When a (001)-oriented Cs2AgCl surface (Cmcm, #63) (14.6 Å film) is calculated with HSE06 (remark: doubtful: the gap is so narrow that the bands may be crossed or inverted), the calculated bandgap energy is 0.14 eV. When the (010) surface of La2Cu2O5 (Pbam) (5.2 Å film) is calculated with r²SCAN+D3(BJ), the calculated bandgap energy is 0.00 eV. When a sheet of MoVTe4 (Cm, #8) (2 layers) is calculated with LDA, the calculated bandgap energy is 0.00 eV. When KYSiSe3S (P21, #4) is calculated with HSE06, the calculated bandgap energy is 3.41 eV. When a sheet of Cu2SnCl6 (R-3, #148) (2 layers) is calculated with HSEsol, the calculated bandgap energy is 2.34 eV. When the (11-20) surface of RuNi3Cu2 (P3m1) (7.6 Å film) is calculated with HSE06, the calculated bandgap energy is 0.00 eV. When a (010)-oriented YSc5P6 surface (C2/m, #12) (5.6 Å film) is calculated with HSE06 (remark: doubtful), the calculated bandgap energy is 0.20 eV. When a (0001) film of Mg2CuAl (about 13 Å thick (on the ordered crystal's own axes), with Ca for the outermost Mg) is calculated with PBEsol, the calculated bandgap energy is 0.00 eV. When a (11-20)-oriented Ti2Cr2CN3 surface (R-3m, #166) (5.9 Å film) is calculated with HSE06, the calculated bandgap energy is 0.00 eV. When LiCaCoH6 (F-43m, #216) is calculated with r2SCAN, the calculated bandgap energy is 2.51 eV. We ran PBEsol on Sn4BiAsP (P21/m, #11) and found that its calculated bandgap energy is 0.00 eV. We ran PBEsol on a (111)-oriented Cu3Au-type Ni3Sn surface (8.5 Å film) and found that its calculated bandgap energy is 0.00 eV. Experiment gives bulk Ni3Sn (P63/mmc) a band gap of 0 eV (a metal, no gap). When a (100)-oriented SrNi4P2 surface (Cmmm, #65) (9.7 Å film) is calculated with HSE06, the calculated bandgap energy is 0.00 eV. We ran HISS on a sheet of Mo3S2SeTe3 (Cm, #8) (2 layers) and found that its calculated bandgap energy is 1.16 eV. When a (010)-oriented TiFeSi surface (Pnma, #62) (9.7 Å film) is calculated with LDA, the calculated bandgap energy is 0.00 eV. We ran PBEsol+SOC on the (10-10) surface of CsBr (P63/mmc) (12.9 Å film) and found that its calculated bandgap energy is 3.73 eV. In experiments on bulk CsBr (Pm-3m), the band gap is 7.3 eV. We ran HSE06 on the (10-10) surface of CaZnO2 (P3121) (15.7 Å film) and found that its calculated bandgap energy is 3.67 eV. We ran HSE06 on a (11-20)-oriented CoNi5 surface (P-6m2, #187) (7.3 Å film) and found that its calculated bandgap energy is 0.00 eV. We ran HSEsol on Cd4As3P5 (P1) and found that its calculated bandgap energy is 1.90 eV. When the (111) surface of K2Po (Fm-3m) (9.6 Å film) is calculated with HSE06, the calculated bandgap energy is 2.31 eV. When a (010) film of RbCo3O6 (about 13 Å thick (on the ordered crystal's own axes)) is calculated with LDA, the calculated bandgap energy is 0.00 eV. When a (100)-oriented Sr6MgAg surface (I4/mmm, #139) (14.3 Å film) is calculated with SOGGA, the calculated bandgap energy is 0.00 eV. When a (11-20)-oriented Pt2SnBi surface (P-6m2, #187) (8.5 Å film) is calculated with r2SCAN, the calculated bandgap energy is 0.00 eV. When the (001) surface of YbPtGe (Pnma) (11.2 Å film) is calculated with TM (remark: 4f levels left out), the calculated bandgap energy is 0.00 eV. In the lab, bulk YbPtGe (Pnma) shows a band gap of 0 eV (a metal, no gap). We ran LDA on pyrite-type SnO2 (Pa-3) and found that its calculated bandgap energy is 0.67 eV. In experiments on SnO2 (P42/mnm), the band gap is 3.6 eV (n-type). We ran r²SCAN+rVV10 on CdSn2S3 (I4/mmm, #139) and found that its calculated bandgap energy is 0.00 eV. When Y2Ge3 (Immm, #71) is calculated with HSE06, the calculated bandgap energy is 0.00 eV. We ran HSE06 on ordered Hg0.2Cd0.8S0.2Te0.8 (I-4, #82) and found that its calculated bandgap energy is 1.27 eV. When the (110) surface of CaMgYZn (P4mm) (5.0 Å film) is calculated with HSE12s, the calculated bandgap energy is 0.00 eV. When the (001) surface of Ru5PdGa6 (Immm) (12.7 Å film) is calculated with HSE06, the calculated bandgap energy is 0.00 eV. When Al2InAs3 (Cmc21, #36) is calculated with HSE06, the calculated bandgap energy is 2.00 eV. We ran HSE06 on a (010)-oriented Au2CuSn3 surface (Cmcm, #63) (11.2 Å film) and found that its calculated bandgap energy is 0.00 eV.